Computed values

We ran PET-OMat-S (machine-learned potential) on CdCuAgSiSe₄ [No. 82] (in the AgCuZnSiSe₄ lattice) (remark: without LO-TO splitting) and found that its highest Γ-point phonon frequency is 414 cm-1. When CaMg2H6 [P4/mmm] is calculated with HSE06+BSE, the n_BSE(589 nm) is 2.109. We ran LDA on CoFI [No. 11] and found that its magnetization M is 1.0 μB per atom. When AgNi₂Pt₃ [No. 123] is calculated with LDA, the magnetization M is 0.3 μB per atom. When AuSbF₆ [No. 148] is calculated with SevenNet-l3i5 (machine-learned potential), the lowest zone-center optical phonon frequency (negative if imaginary) is 51.90 cm-1. When Cu₂PtTi [No. 139] is calculated with LDA, the volume per atom is 13 A^3/atom. We ran AM05 on Au₂Te₂Se [No. 12] and found that its density of states N(E) averaged over approximately EF ± 0.2 eV is 0.477 states/eV per atom. We ran mTASK on AgCuLa₂Mg₂P₄ [No. 8] (remark: doubtful) and found that its electron effective mass is 0.54 mₑ. When SrAgBi [I41md] (at 2 GPa) is calculated with PBEsol, the volume per atom is 29 A^3/atom. Experiment gives SrAgBi (P63/mmc) at ambient pressure a volume of 29.10 Å³/atom (diffraction). When chalcopyrite CdSiAs2 [I-42d] is calculated with MACE-MPA-0 (machine-learned potential) (remark: without LO-TO splitting), the highest Γ-point phonon frequency is 340 cm-1. We ran PBEsol on SnGa₂MgN₄ [No. 25] and found that its Debye temperature ΘD from the average sound velocity is 523.5 K. When Co₅AlTa₂ [No. 21] (+1.2% axial strain in the [100] direction) is calculated with optB86b-vdW, the density of states N(E) averaged over approximately EF ± 0.2 eV is 0.964 states/eV per atom, the spin polarization ratio near the Fermi energy is -26.89 % and the largest atomic spin magnetic moment is 0.907 μ_B. When Fe2CrCSn [P4/mmm] (+3% uniaxial strain along [001], other dimensions held) is calculated with mBEEF, the density of states N(E) averaged over approximately EF ± 0.2 eV is 0.659 states/eV per atom, the spin polarization ratio near the Fermi energy is -11.75 %, the largest atomic spin magnetic moment is 2.835 μ_B, the total energy per atom referenced to zero strain is 7.337 meV atom⁻¹ and the uniaxial tensile stress (negative in compression) is 5.700 GPa. We ran r2SCAN on zinc-blende GaSb [F-43m] (+1.6% biaxial strain in the (111) plane) and found that its length of lattice vector a is 6.183 Å, its calculated density is 5.382 g/cm³, its ⟨dNN⟩ is 2.658 Å, its shortest Sb–X distance (X in the first shell) is 2.658 Å, its longest Sb–neighbour distance in the first coordination sphere is 2.684 Å and its out-of-plane strain normal to (111) is -0.696 %. Measurements on unstrained GaSb (F-43m) find a density of 5.619 g/cm³ (single crystal, 293 K). Measurements on unstrained GaSb (zincblende, F-43m) find a = 6.12 Å (293 K). When Cs₃PS₃ [No. 160] is calculated with TM, the volume per atom is 32 A^3/atom. When Al₂B [No. 164] is calculated with SCAN+rVV10, the volume per atom is 13 A^3/atom.